Calculated properties

ThTi2O6 (space group C2/c), +1% uniaxial strain along [010]
functional: r2SCAN
a-axis lattice constant: 10.80 Å
lattice constant b: 8.680 Å
lattice parameter c: 5.180 Å
ρ_calc: 6.406 g/cm3
mean NN distance: 1.960 Å
d_min(Ti–first shell): 1.865 Å
lab value: ThTi2O6 (C2/c): a = 10.799, b = 8.57, c = 5.192 Å (single crystal, single-crystal XRD, on the paper's own axes); unstrained ThTi2O6 (α, C2/c): density = 6.462 g/cm³ (synthetic, flux method, X-ray diffraction)

Li3SbNi2O6 (space group C2/c), +1.5% biaxial strain in the (100) plane
functional: PBE
a-axis lattice constant: 9.899 Å
lattice constant b: 9.215 Å
lattice parameter c: 5.343 Å
ρ_calc: 4.890 g/cm3
mean NN distance: 2.018 Å
d_min(Li–first shell): 1.994 Å

K2CoTiO4 (space group Pmm2), at 4 GPa
functional: PBEsol
a-axis lattice constant: 2.929 Å
lattice constant b: 4.476 Å
lattice parameter c: 6.968 Å
ρ_calc: 4.525 g/cm3
mean NN distance: 2.053 Å
d_min(K–first shell): 2.401 Å

Rb4PCl (space group P-6m2), at 1 GPa
functional: PBEsol
a-axis lattice constant: 5.600 Å
lattice parameter c: 7.194 Å
ρ_calc: 3.471 g/cm3
mean NN distance: 3.281 Å
d_min(P–first shell): 3.233 Å
d_max from P to its first coordination shell: 3.648 Å

ordered LiCl0.5I0.5 (space group R-3m), -2.4% biaxial strain in the (10-10) plane
functional: LDA
a-axis lattice constant: 3.888 Å
lattice parameter c: 18.17 Å
ρ_calc: 3.771 g/cm3
mean NN distance: 2.602 Å
d_min(Cl–first shell): 2.535 Å
d_max from Cl to its first coordination shell: 2.664 Å

orthorhombic Mo2C, +3% uniaxial strain along [100]
functional: PBE
a-axis lattice constant: 4.890 Å
lattice constant b: 5.994 Å
lattice parameter c: 5.163 Å
ρ_calc: 8.951 g/cm3
mean NN distance: 2.107 Å
d_min(Mo–first shell): 2.107 Å
lab value: Mo2C (Pbcn): a = 4.737, b = 6.032, c = 5.202 Å (powder XRD, on the paper's own axes); unstrained Mo2C (β, orthorhombic, Pbcn): density = 9.18 g/cm³

Ti4InAlN2 (space group P-6m2)
functional: PBEsol
a-axis lattice constant: 3.009 Å
lattice parameter c: 13.73 Å
ρ_calc: 5.573 g/cm3
mean NN distance: 2.274 Å
d_min(Al–first shell): 2.818 Å
d_max from Al to its first coordination shell: 3.009 Å

ZrTi2N3 (space group Immm), +0.5% biaxial strain in the (001) plane
functional: r2SCAN
a-axis lattice constant: 3.103 Å
lattice constant b: 4.405 Å
lattice parameter c: 9.245 Å
ρ_calc: 6.018 g/cm3
mean NN distance: 2.143 Å
d_min(Zr–first shell): 2.202 Å

In2GaAlO6 (space group P-6m2), -0.5% biaxial strain in the (0001) plane
functional: PBE
a-axis lattice constant: 3.312 Å
lattice parameter c: 12.18 Å
ρ_calc: 6.061 g/cm3
mean NN distance: 1.983 Å
d_min(Al–first shell): 1.893 Å
d_max from Al to its first coordination shell: 1.912 Å

Sr2HfTiO6 (space group Pmm2), -1% uniaxial strain along [010]
functional: PBEsol
a-axis lattice constant: 4.019 Å
lattice constant b: 7.853 Å
lattice parameter c: 4.073 Å
ρ_calc: 6.428 g/cm3
mean NN distance: 2.083 Å
d_min(O–first shell): 1.833 Å

Ir2NiCuAl4 (space group Cmmm)
functional: PBEsol
a-axis lattice constant: 5.913 Å
lattice constant b: 11.78 Å
lattice parameter c: 2.954 Å
ρ_calc: 9.922 g/cm3
mean NN distance: 2.528 Å

ScVGaAs (space group Pmn21), at 8 GPa
functional: PBEsol
a-axis lattice constant: 3.661 Å
lattice constant b: 6.563 Å
lattice parameter c: 5.066 Å
ρ_calc: 6.563 g/cm3
mean NN distance: 2.511 Å
d_min(As–first shell): 2.506 Å